Simulation summary

TiHfGe2Si2 [C2] / optB88-vdW / calculated electronic band gap: 0.00 eV
scandium(III) nitride [P63/mmc, No. 194] / LDA / atomic volume: 12.9 Å³ per atom; vs lab value: ScN (Fm-3m): volume 11.46 Å³/atom (diffraction)
carborundum [C2, No. 5] / RPBE / density of states N(E) averaged over approximately E_F ± 0.4 eV: 0.149 states/eV per atom
half-Heusler lithium zinc nitride / LDA / calculated electronic band gap: 0.59 eV; vs lab value: band gap 1.91 eV (at an unstated temperature)